Within vdW-DF-cx, rocksalt zirconium(III) nitride (ε = +1.5% along [110], all other strain components zero) is found to have a density of states within about 0.2 eV of the Fermi energy of 0.333 states/eV per atom, a Fermi velocity averaged over the Fermi surface of 10.11 10⁵ m/s, a ħω_p (directional average) of 8.770 eV and a direction-averaged ρλ of 6.658 10⁻¹⁶ Ω m². In experiments on ZrN (Fm-3m), the plasma energy is 7.66 eV (film, 295 K, Drude-Lorentz fit to published optical spectra). Within DFT-PBEsol, NiCuAl2 [P4/mmm, no. 123] (lattice fixed to that of RuCuAl2) is found to have a density of states within about 0.2 eV of the Fermi energy of 0.275 states/eV per atom, a Fermi velocity averaged over the Fermi surface of 8.343 10⁵ m/s, a ħω_p (directional average) of 6.691 eV, a Drude ħω_p (ab-plane component) of 6.872 eV, an intraband plasma frequency ωp (E ∥ c) of 6.314 eV and a direction-averaged ρλ of 10.41 10⁻¹⁶ Ω m². Within DFT-PBE, elemental gallium-I (+1.8% [010]/[001] shear strain) is found to have a density of states within about 0.2 eV of the Fermi energy of 0.225 states/eV per atom, a Fermi velocity averaged over the Fermi surface of 7.445 10⁵ m/s, an E(ε) − E(0) of 0.686 meV atom⁻¹ and a shearing stress of 0.593 GPa. InAuPdAg [P3m1, no. 156] was studied in DFT (LDA), where its density of states within about 0.2 eV of the Fermi energy equals 0.303 states/eV per atom and its Fermi velocity averaged over the Fermi surface equals 8.640 10⁵ m/s. CsCl-type TiRu was studied in DFT-PBEsol, where its density of states within about 0.2 eV of the Fermi energy equals 0.253 states/eV per atom, its Fermi velocity averaged over the Fermi surface equals 7.357 10⁵ m/s, its ħω_p (directional average) equals 4.993 eV and its direction-averaged ρλ equals 14.42 10⁻¹⁶ Ω m². HfZrGeSi [P4/mmm, no. 123] was studied in DFT-r2SCAN, where its density of states within about 0.2 eV of the Fermi energy equals 0.209 states/eV per atom, its Fermi velocity averaged over the Fermi surface equals 4.530 10⁵ m/s, its G_VRH equals 53.54 GPa, its isotropic Young's modulus in the Voigt–Reuss–Hill (VRH) scheme equals 139.7 GPa, its elastic tensor component C11 equals 187.2 GPa and its elastic tensor component C12 equals 126.8 GPa. V3NbN4 [Pm-3m, no. 221] was studied in DFT (LDA), where its density of states within about 0.2 eV of the Fermi energy equals 0.817 states/eV per atom. MgCu2-type BaRh2 (lattice fixed to that of SrRh2) was studied in DFT-PBEsol, where its density of states within about 0.2 eV of the Fermi energy equals 1.242 states/eV per atom.